crystal	symmetry	system	method	superconducting critical temperature Tc from the isotropic Eliashberg equations [K]	measured
rock-salt NbC	Fm-3m	-	isotropic Eliashberg theory in PBEsol	11.3	superconducting temperature 11.5 K (by magnetic susceptibility, on a single crystal)
FeAl3Si2	Pbcn	-	isotropic Eliashberg theory in r²SCAN	2.1	-
PmAl3	P63/mmc	-	isotropic Eliashberg theory in r²SCAN	0.0	-
Ni₂AgSi₄	R-3m	-	isotropic Eliashberg theory in r²SCAN	0.0	-
ScZr₂N₃	Immm	spin-orbit: if heavy	isotropic Eliashberg theory in r²SCAN	3.5	-
Ti₂CN	R-3m	spin-orbit: if heavy	isotropic Eliashberg theory in r²SCAN	2.0	-
Ti2C	R-3m	spin-orbit: if heavy	isotropic Eliashberg theory in r²SCAN	0.5	-
Zr₃Co₃Ga	Cmcm	-	isotropic Eliashberg theory in r²SCAN	1.0	-